DFT results

- Hf2V3Co (space group R-3m): HSE06 hybrid DFT lowest optical phonon at the zone centre (negative if imaginary) 38.90 cm⁻¹
- PtCuGa (space group No. 194): DFT (PBEsol) formation energy -0.4 eV per atom
- In₆PAs₅ (space group No. 156): HSE06 hybrid DFT calculated band gap 0.6 eV
- LaAuOSe (space group No. 129): SevenNet-l3i5 (machine-learned potential) formation energy -1.8 eV per atom
- CdInGaSe2Te2 (space group C2): HSEsol calculated band gap 1.8 eV
- VHf₂WC₄ (space group No. 47): MACE-MPA-0 (machine-learned potential) (remark: without LO-TO splitting) highest zone-center phonon frequency 722 cm⁻¹
- SnGe₄C (space group No. 119): r2SCAN meta-GGA formation energy 0.5 eV per atom
- ZrTiIr (space group No. 74): r2SCAN meta-GGA volume 17 Å³ per atom
- Rb₂HgSe₂ (space group No. 139): PET-OMat-S (machine-learned potential) (remark: without LO-TO splitting) highest zone-center phonon frequency 248 cm⁻¹
- CsHF (space group No. 12), -1.5% uniaxial strain parallel to [100]: r2SCAN meta-GGA (remark: doubtful) energy relative to the unstrained cell 0.693 meV/atom, uniaxial stress, positive in tension -0.650 GPa
- InGa3PAs3 (space group R3m), +3% uniaxial strain along [1-100]: r2SCAN meta-GGA volume 24 Å³ per atom
- Zr₂AgAuZn₂ (space group No. 38): optB88-vdW calculated band gap 0.0 eV
- Be5Ti (space group P6/mmm): r2SCAN meta-GGA formation energy -0.2 eV per atom
- Nb₆NiGa (space group No. 200): r2SCAN meta-GGA density 8.520 g/cm³, mean distance to the nearest neighbour 2.581 Å, lattice constant a 5.113 Å, mean distance from the Ni site to its 12 nearest neighbours 2.843 Å
- GeSi₅C₂ (space group No. 38): r2SCAN meta-GGA lattice constant a 3.442 Å, lattice constant b 6.980 Å, lattice constant c 10.07 Å, density 3.255 g/cm³, mean distance to the nearest neighbour 2.075 Å, shortest distance from Si to its first shell of neighbours 1.990 Å
- AuCd₂InSe₄ (space group No. 8): HSE06 hybrid DFT calculated band gap 0.4 eV
- Al4PAsSb2 (space group Pmm2): DFT (PBEsol) bulk modulus 65 GPa
- ScTaC₂ (space group No. 160): sX-LDA calculated band gap 0.0 eV
- InGa₂AlN₂As₂ (space group No. 6): r2SCAN meta-GGA density of states within about 0.2 eV of the Fermi level 0.121 states/eV per atom
- AgScO₂ (space group No. 194): r2SCAN meta-GGA density 5.531 g/cm³, mean distance to the nearest neighbour 2.086 Å, lattice constant a 3.213 Å, lattice constant c 12.41 Å, mean distance from Sc to its 6 nearest neighbours 2.121 Å
- AgMg₂GaSe₄ (space group No. 121): PET-OMat-S (machine-learned potential) (remark: without LO-TO splitting) highest zone-center phonon frequency 270 cm⁻¹
- Sc₃AlN₄ (space group No. 12): PBEsol on HSE06 bands + SOC electron mobility at 300 K (mean over directions) 566.9 cm²/(V s), electron mobility at 300 K (in the strained plane, on average) 708.9 cm²/(V s), electron mobility at 300 K (normal to the strained plane) 283.0 cm²/(V s), hole mobility at 300 K (mean over directions) 272.5 cm²/(V s), hole mobility at 300 K (in the strained plane, on average) 254.5 cm²/(V s), hole mobility at 300 K (normal to the strained plane) 308.4 cm²/(V s)
- Cu₂InAlSeS₃ (space group No. 1): GAM volume 22 Å³ per atom
- Cu3V2O8 (space group P-1): HISS calculated band gap 3.8 eV [experimental value: band gap = 2.18 eV (powder, diffuse reflectance)]
- TiNb₂ (space group No. 194): r2SCAN meta-GGA (remark: doubtful: the cell and its end members may not have kept one structure) energy of mixing from Ti and Nb in the P6/mmm structure 3.981 meV/atom
- Ca3InO (space group Pm-3m): BEEF-vdW (remark: without LO-TO splitting) highest zone-center phonon frequency 255 cm⁻¹
- Hf₃ZrV₂N₆ (space group No. 187): DFT-LDA (remark: doubtful: it includes the strain energy of another functional's geometry) formation energy -2.0 eV per atom
- BaFe₂C₂ (space group No. 139), under biaxial strain of +3% in the (001) plane, other dimensions fixed: revTPSS density of states within about 0.2 eV of the Fermi level 0.536 states/eV per atom
- VSn2S3Se3 (space group R3): r²SCAN+D3(BJ) lowest optical phonon at the zone centre (negative if imaginary) 57.30 cm⁻¹
- LaLuS₂F₂ (space group No. 12): r2SCAN meta-GGA density 6.454 g/cm³, mean distance to the nearest neighbour 2.464 Å, lattice constant a 16.80 Å, lattice constant b 4.025 Å, lattice constant c 6.928 Å, β of the conventional cell 114.0 °
- Mg2AsP7 (space group P1): DFT (PBEsol) volume 20 Å³ per atom
- YHfSb (space group P4/nmm): r2SCAN meta-GGA resistivity from phonons at 300 K (in the basal plane) 28.75 μΩ cm, resistivity from phonons at 300 K (along c) 101.3 μΩ cm, electron-phonon coupling constant λ 0.342, electrons' mean free path at 300 K 4.937 nm